First-principles data

| compound | space group | system | method | result | experimental value |
|---|---|---|---|---|---|
| In2FeMnO6 | #160 | - | r2SCAN+U | density 6.18 g/cm³; energy above competing phases 28 meV/atom | - |
| Sr2CrOsO6 | I4/m | - | r2SCAN+U | net magnetic moment 0.00 μB/atom | Sr2CrOsO6 (R-3): saturation moment per atom = 0.022 μB (polycrystal, 4.5 K, vibrating-sample magnetometry up to 35 T) |
| IrNiMoSi2 | #26 | - | r²SCAN | formation energy -0.41 eV/atom | - |
| Nb20Mn2O17 | #139 | double counting: following, bands: pbesol, kelvin: 600 | PBEsol+DMFT at 600 K, paramagnetic | paramagnet's gap by DMFT 0.0 eV; lasting local moment by DMFT 3.64 μB; instantaneous local moment by DMFT 3.91 μB | - |
| BeMnF6 | P21/c | - | r²SCAN | density 2.96 g/cm³; energy above competing phases 5 meV/atom; cohesive energy 4.45 eV/atom | - |
| Fe5Si3 | #123 | double counting: fixed, bands: pbesol, kelvin: 600 | PBEsol+DMFT at 600 K with a fixed double counting, paramagnetic | paramagnet's gap by DMFT 0.0 eV; mass enhancement by DMFT 2.51; electronic heat capacity coefficient γ by DMFT, per formula unit 121.5 mJ/(mol K²); paramagnet's largest lasting local moment along one axis by DMFT 1.07 μB; largest instantaneous local moment along one axis by DMFT 1.96 μB | Fe5Si3 (P63/mcm): band gap = 0 eV (metallic, no gap) |
| CaBaGe | #62 | - | r²SCAN | formation energy -0.72 eV/atom | - |
| V8Sr7O24 | #221 | - | a learned potential, on a structure that the potential relaxed and DFT didn't | volume by a learned potential, on a structure that it relaxed and DFT didn't 11.22 Å³ per atom; formation energy by a learned potential, on a structure that it relaxed and DFT didn't -2.909 eV per atom; energy above rivals by a learned potential, on a structure that it relaxed and DFT didn't 57 meV per atom | - |
| RuSr3O5 | #71 | - | r²SCAN | formation energy -2.45 eV/atom | - |
| BiInO3 | P-1 | (012) surface | r²SCAN | surface energy 0.60 J/m2 | - |
| VFeF5 | #136 | - | r2SCAN+U | largest atomic moment 3.44 μB; magnetisation 0.00 T; lead of parallel spins over the best other order -13 meV per magnetic atom | - |
| SrF2 | P63mc | - | r²SCAN | bulk modulus 46 GPa | SrF2 (fluorite, Fm-3m): bulk modulus = 74.5 GPa (low-temperature limit) |